DFT results

formula; symmetry; case; functional; remark; result; lab value
LaZr3Si4; Pm; biaxially strained by -0.75% in the (001) plane; DFT (r2SCAN); -; "a-axis length 5.471 Å; lattice constant b 3.788 Å; c lattice constant 7.513 Å; calculated density 5.600 g/cc; avg. NN distance rNN 2.626 Å; minimum distance from Si to its nearest neighbors 2.446 Å"; -
MnCoNi; P3m1; -; MACE-MPA-0 (machine-learned potential); without LO-TO splitting; highest Γ-point phonon frequency 226 cm⁻¹; -
CdCl2-type NiCl2; -; biaxially strained by -2% in the (0001) plane; rev-vdW-DF2; -; net magnetic moment μ 0.67 μ_B/atom; -
3C-AlN; -; biaxially strained by -1.6% in the (001) plane; MEAM (force field); -; V/N 10.3 Å³ per atom; unstrained AlN (P63mc): volume = 10.43 Å³/atom (diffraction)
alpha-Si3N4; -; uniaxial [1-100] strain of +0.5%; DFT (PBEsol); -; ⟨ε⊥⟩ -0.122 %; -
Al5N2PAs2; R3m; -; DFT (PBE); -; lowest q = 0 optical phonon frequency ν_opt (minus sign if imaginary) 54.35 cm⁻¹; -
Pb2TiHfO6; P4/mmm; -; DFT (PBEsol); -; directionally averaged hole effective mass (harmonic mean) 0.439 mₑ; -
Li6CSe; P-6m2; -; MACE-MPA-0 (machine-learned potential); -; V/N 13.0 Å³ per atom; -